{"compound": "Ca4BiSbO", "space_group": "Cmcm", "method": "DFT-LDA", "hole effective mass mh* harmonically averaged over directions [m0]": 0.206}
{"compound": "KNaLi₂Te₂", "space_group": "Pmma, #51", "system": "(110) surface plane, film thickness 4.6 Å", "method": "hybrid DFT (HSE06)", "E_vac − E_CBM [eV]": 1.67}
{"compound": "L10 iron platinum", "space_group": "P4/mmm, #123", "method": "SevenNet-0 (machine-learned potential)", "mean atomic volume [A^3/atom]": 14.1, "experiment": "volume = 13.70 Å³/atom (diffraction)"}
{"compound": "RuNiGe₂", "space_group": "Pmn2₁, #31", "method": "SevenNet-l3i5 (machine-learned potential)", "mean atomic volume [A^3/atom]": 14.5}
{"compound": "AlTaO4", "space_group": "C2/c", "system": "(010) surface, 15.0 Å film", "method": "RPBE", "E_vac − E_CBM [eV]": 3.68}
{"compound": "NiAl₂", "space_group": "Immm, #71", "system": "(001) surface plane, film thickness 12.0 Å", "method": "MEAM (force field)", "surface energy σ [J m⁻²]": 1.12}
{"compound": "WGeSi", "space_group": "I4mm, #107", "method": "DFT (PBE)", "wavenumber of the lowest-lying optical phonon at the Brillouin zone centre (negative if imaginary) [cm-1]": 176.6}
{"compound": "geversite (platinum diantimonide)", "system": "Pb replacing Sb, with 12.5% lead", "method": "DFT (r2SCAN)", "unit-cell edge length a [Å]": 6.539, "avg. dopant–NN distance (4 neighbors) [Å]": 2.810, "lattice volume change on a per-atom basis [%]": 1.713}
{"compound": "Ga₃Al₅Sb₃As₅", "space_group": "Cm, #8", "method": "DFT (PBE)", "computed bandgap energy [eV]": 0.17}
{"compound": "GeSiO₄", "space_group": "P2₁/c, #14", "system": "(010) surface plane, film thickness 8.7 Å", "method": "revPBE+D3", "remark": "doubtful: it includes the strain energy of another functional's geometry", "surface energy σ [J m⁻²]": 1.31}
{"compound": "Sc₂Pb", "space_group": "P6₃/mmc, #194", "system": "(101̄0) surface plane, film thickness 8.9 Å", "method": "DFT-LDA", "remark": "doubtful: it includes the strain energy of another functional's geometry", "surface energy σ [J m⁻²]": 1.34}
{"compound": "rutile germanium dioxide", "system": "(100) surface plane, film thickness 13.3 Å", "method": "PBE+D3", "E_vac − E_CBM [eV]": 6.42}
{"compound": "Al4P3As", "space_group": "R3m", "system": "(11-20) surface, 9.8 Å film", "method": "DFT-LDA", "E_vac − E_CBM [eV]": 4.85}
{"compound": "Sb₂SSeI₂", "space_group": "Pmn2₁, #31", "system": "neutral S on the Sb site (3-fold site), 24 atoms per supercell, pure elements as reference", "method": "PBE+D3(BJ)", "formation energy [eV]": 1.87}
{"compound": "GaP", "space_group": "P3m1", "system": "Pb substituting for Ga, 1 in 18", "method": "DFT (r2SCAN)", "remark": "doubtful: the moment doesn't fit the electron count, so bands are partly filled on this k-mesh", "net spin magnetic moment per cell [Bohr magnetons]": 0.500, "maximum site-projected spin moment [Bohr magnetons]": 0.044}
{"compound": "NbSn2", "space_group": "Fddd", "system": "(010) surface, 5.0 Å film", "method": "r²SCAN+rVV10", "remark": "doubtful: it includes the strain energy of another functional's geometry", "surface energy σ [J m⁻²]": 1.25}
{"compound": "Sc3In2N5", "space_group": "Immm", "method": "DFT (r2SCAN)", "mean atomic volume [A^3/atom]": 12.0}
{"compound": "SiSn", "space_group": "R-3m", "method": "DFT (PBEsol)", "remark": "doubtful", "electronic density of states near the Fermi level (within about 0.4 eV) [states/eV per atom]": 0.251}
{"compound": "CuZnAsBr", "space_group": "R3m, #160", "system": "sheet, 4L", "method": "DFT (PBEsol)", "electronic density of states near the Fermi level (within about 0.2 eV) [states/eV per atom]": 0.247}
{"compound": "Ti₂GeSi₃", "space_group": "C2, #5", "system": "neutral vacant Si site (next to 5 Si and 5 Ti), 36-atom supercell", "method": "DFT (PBE)", "mean outward NN displacement Δr around the defect [Å]": -0.011, "maximum host-atom displacement [Å]": 0.132}
{"compound": "PtFe₃", "system": "(111) film, ~8 Å thick, outermost Pt replaced by Pd", "method": "DFT (r2SCAN)", "remark": "doubtful", "spin polarization near EF [%]": -70.97}
{"compound": "Al₄TeSeS₂", "space_group": "P3m1, #156", "system": "Ge replacing Al (site 3 of 4), on 1 of 16 sublattice sites", "method": "PBEsol+D3(BJ)", "remark": "doubtful: it includes the strain energy of another functional's geometry", "energy of substitution [eV]": 0.75}
{"compound": "rutile hafnium oxide", "space_group": "P4₂/mnm, #136", "system": "(110) surface plane, film thickness 3.5 Å", "method": "revPBE", "remark": "doubtful: it includes the strain energy of another functional's geometry", "surface energy σ [J m⁻²]": 1.87}
{"compound": "Pb₃Se₂Te", "space_group": "P2₁/m, #11", "system": "(010) surface plane, film thickness 4.4 Å", "method": "DFT (PBEsol)", "surface energy σ [J m⁻²]": 0.27}
{"compound": "Si₃GeO₈", "space_group": "P1, #1", "system": "Ga replacing Si (site 1 of 3), on 1 of 6 sublattice sites", "method": "DFT (PBE)", "net spin magnetic moment per cell [Bohr magnetons]": 1, "maximum site-projected spin moment [Bohr magnetons]": 0.199}
{"compound": "rock-salt silver chloride", "system": "(001) surface plane, film thickness 16.6 Å", "method": "DFT (r2SCAN)", "E_vac − E_CBM [eV]": 4.15, "experiment": "AgCl (Fm-3m): electron affinity = 3 eV"}
{"compound": "hexagonal tantalum disilicide", "system": "(0001) surface plane, film thickness 8.7 Å", "method": "DFT (PBEsol)", "mean nearest-neighbour distance [Å]": 2.576, "separation of the film's two opposite outermost atomic planes [Å]": 6.712, "shortest interatomic distance [Å]": 2.525}
{"compound": "CaN2", "space_group": "I4/mmm", "method": "PBE+D3", "electronic density of states near the Fermi level (within about 0.2 eV) [states/eV per atom]": 0.456, "average electron speed at the Fermi level [10⁵ m/s]": 5.355}
{"compound": "TiSnPtSe₆", "space_group": "Cm, #8", "method": "DFT (r2SCAN)", "remark": "doubtful", "me* [m0]": 0.54}
{"compound": "vulcanite copper monotelluride", "system": "sheet, 4L", "method": "r²SCAN+D3(BJ)", "electronic density of states near the Fermi level (within about 0.2 eV) [states/eV per atom]": 0.365}
{"compound": "YScTa₂O₈", "space_group": "P2, #3", "method": "hybrid DFT (HSE06)", "computed bandgap energy [eV]": 5.80}
{"compound": "Ru₂Ni₂SiGe", "space_group": "P3m1, #156", "method": "DFT (PBE)", "formation energy from the elements [eV/atom]": -0.28}